| Crystal | Symmetry | Case | Method | Remark | Result | lab value |
|---|---|---|---|---|---|---|
| Ba3SrNb2O9 | P63/mmc | at 2 GPa | PBE | - | relative volume change -2.319 % | - |
| ScInAl2N4 | I-4 | - | LAK | doubtful: it includes the strain energy of another functional's geometry | formation enthalpy -1.24 eV per atom | - |
| SiSe2 | Pa-3 | on the lattice of SiS2 | LDA | - | density of states within about 0.4 eV of the Fermi energy 0.268 states/eV per atom | - |
| Mg2ZrVS6 | R3 | - | PET-OMat-S (machine-learned potential) | - | arithmetic mean of the Voigt and Reuss shear moduli 27.20 GPa; Young's modulus (Voigt–Reuss–Hill average) 72.37 GPa; C11 113.1 GPa; C12 55.81 GPa; C13 49.24 GPa; C33 106.7 GPa | - |
| Ta2O5 | Pmm2 | +3% uniaxial strain along [010] | optB88-vdW | - | electron band mass 0.56 m_e | - |
| ScCu2GaO4 | C2/m | - | MACE-MPA-0 (machine-learned potential) | - | arithmetic mean of the Voigt and Reuss shear moduli 48.84 GPa; Young's modulus (Voigt–Reuss–Hill average) 130.9 GPa; Poisson's ratio (Voigt–Reuss–Hill average) 0.341; polycrystalline longitudinal sound velocity 6.258 km s⁻¹; vt (polycrystal) 3.077 km s⁻¹; Debye temperature derived from elastic moduli 445.6 K | - |
| AlGaO3 | R-3 | - | PBEsol | - | lattice constant a 4.886 Å; cell parameter along the c axis 13.26 Å; calculated density 5.258 g/cc; average nearest-neighbor distance ⟨dNN⟩ 1.884 Å; shortest Al–neighbor distance in the first coordination shell 1.876 Å; first-shell Al bond distance (max.) 1.961 Å | - |
| w-BN | - | +2.4% biaxial strain in the (0001) plane, other dimensions held | revPBE+D3 | - | lowest zone-center optical phonon frequency (negative if imaginary) 483.1 cm^-1 | - |
| VSe | Cmcm | +3% biaxial strain in the (001) plane | PBEsol | - | lattice constant a 3.892 Å; lattice constant b 6.131 Å; cell parameter along the c axis 5.735 Å; calculated density 6.305 g/cc; average nearest-neighbor distance ⟨dNN⟩ 2.564 Å; shortest Se–neighbor distance in the first coordination shell 2.564 Å | - |
| InScZnO4 | R3m | -3% uniaxial strain along [1-100] | HSE06 | - | calculated direct gap Eg,dir 3.437 eV | - |
| ordered Sn2.5Ge0.5C2 | Imm2 | - | PBE | - | volume per atom 19.1 Å3/atom | - |
| tetragonal WO3 | P4/nmm | - | HSE06 | - | calculated direct gap Eg,dir 1.696 eV | WO3 (P21/c): smallest direct gap = 3.5 eV (direct optical gap, photoelectrochemical) |
| Mo2S3Se | P3m1 | -0.5% uniaxial strain along [1-100] | HSE06@PBE | - | calculated direct gap Eg,dir 1.977 eV | - |
| Zn3As2 | Ia-3 | +2% biaxial strain in the (001) plane, other dimensions held | PBE | - | calculated bandgap energy 0.00 eV | unstrained Zn3As2 (tetragonal): band gap = 0.93 eV (300 K) |
| NiFe | P-6m2 | - | optB88-vdW | - | net magnetic moment μ 1.55 μB/atom | NiFe (alloy, Fm-3m): saturation moment per atom = 1.64 μB (magnetic induction) |
| ordered Sn0.25Si0.75C | Cm | - | PBEsol | - | electron band mass 0.36 m_e | - |